Computed values

When In3AsSb2 [I-4m2, #119] (under biaxial strain of -0.75% in the (100) plane) is calculated with DFT-PBE, the calculated band gap is 0.00 eV. We ran PET-OMat-S (machine-learned potential) on La2Mn2I [P-6m2, #187] and found that its shear modulus (Hill average) is 23.42 GPa, its Young's modulus (Hill average) is 58.67 GPa, its elastic constant C11 is 68.13 GPa, its elastic constant C12 is 24.78 GPa, its elastic constant C13 is 22.21 GPa and its elastic constant C33 is 81.60 GPa. We ran BLYP on TiNiAl2 [I4/mmm, #139] (+4.5% strain along [001], no Poisson relaxation) and found that its net moment is 0.32 μB/atom. We ran DFT-HSE06 on Y3LuSi6N8O6 [Cm, #8] and found that its calculated smallest direct gap is 4.767 eV. When 1:2 ordered perovskite barium magnesium niobium oxide (at 10 GPa) is calculated with HSE06@PBE, the calculated smallest direct gap is 4.936 eV. In the lab, VN (Fm-3m) shows a shear modulus of 142 GPa (NaCl type) and a Young's modulus of 357 GPa (NaCl type). In the lab, VN (Fm-3m) shows a C11 of 533 GPa (film, line-focus acoustic microscopy) and a C44 of 133 GPa (film, line-focus acoustic microscopy). In the lab, VN (cubic, Fm-3m) shows a C12 of 142 GPa (epitaxial single-crystal film on MgO(001), 2.6 um thick, SAW velocity directional variation). When vanadium(III) nitride (VN) [Fm-3m, #225] is calculated with DFT-PBEsol, the density of states within about 0.2 eV of the Fermi level is 0.795 states/eV per atom, the shear modulus (Hill average) is 178.8 GPa, the Young's modulus (Hill average) is 457.6 GPa, the elastic constant C11 is 699.5 GPa, the elastic constant C12 is 169.1 GPa and the elastic constant C44 is 136.7 GPa. We ran vdW-DF-cx on GaAlNAs [P3m1, #156] and found that its volume is 17.0 Å³/atom. As measured, unstrained AlCu (C2/m) has a volume of 14.03 Å³/atom (diffraction). When η2-AlCu (uniaxially strained by -1.2% along [001]) is calculated with PET-MAD-S 1.6 (machine-learned potential), the volume is 13.6 Å³/atom. When MgPdZn [Imma, #74] is calculated with SevenNet-l3i5 (machine-learned potential), the shear modulus (Hill average) is 33.07 GPa and the Young's modulus (Hill average) is 89.62 GPa. When a 2D slab of ZrMoSe4 is calculated with revPBE, the calculated band gap is 0.00 eV. When Cr3MnSe4 [P2/m, #10] (uniaxially strained by +2.4% along [100]) is calculated with DFT-r2SCAN, the density of states within about 0.2 eV of the Fermi level is 0.693 states/eV per atom, the spin polarisation near the Fermi level is -20.43 % and the largest spin moment on one atom is 4.052 μB. When Pt2SSe2Te [P3m1, #156] is calculated with rev-vdW-DF2, the density of states within about 0.2 eV of the Fermi level is 0.616 states/eV per atom. When tetragonal lithium indate (under biaxial strain of +1.2% in the (100) plane) is calculated with DFT-PBEsol, the volume is 11.1 Å³/atom. We ran DFT-PBEsol on Ag5In3Sn4 [Pmm2] and found that its volume is 21.5 Å³/atom. When AlCNi3 [Pm-3m, #221] (under biaxial strain of -0.75% in the (001) plane) is calculated with DFT (LDA), the volume is 10.0 Å³/atom. We ran DFT-PBE on Sn2GeSi3N8 [Pm] and found that its lattice constant a is 8.100 Å, its lattice constant b is 3.110 Å, its lattice constant c is 8.175 Å, its density is 4.655 g/cm³, its mean distance to the nearest neighbour is 1.800 Å and its β of the conventional cell is 118.7 °. We ran DFT-PBEsol on InSbTe2 [I4/mcm, #140] and found that its volume is 30.0 Å³/atom. We ran HSE06@PBE on a sheet of W2Se3Te (+3% uniaxial strain in its plane, at right angles to a shortest lattice vector, other dimensions held) and found that its calculated band gap is 1.90 eV. When Li2TaNbO6 [R3, #146] (uniaxially strained by +4.5% along [1-100]) is calculated with HSE06@PBE, the calculated band gap is 5.28 eV. When lithium bismuthate (LiBiO3) [R-3c, #167] is calculated with MACE-MPA-0 (machine-learned potential), the volume is 12.5 Å³/atom. When W2MoGeSi5 [Cm, #8] (under biaxial strain of +2% in the (001) plane) is calculated with DFT-PBEsol, the volume is 14.1 Å³/atom. When Pb3ZrTi2O9 [Pmm2, #25] (+2% (001) biaxial strain, out-of-plane dimension fixed) is calculated with GLLB-SC (remark: doubtful), the mean electron mass is 1.68 m_e. We ran RPBE on Li2PdO2 [Immm, #71] (remark: without LO-TO splitting) and found that its top optical phonon is 584 cm-1. We ran DFT-r2SCAN on CdHgZn2S4 [Cm] (at 1.5 GPa) and found that its volume is 22.0 Å³/atom.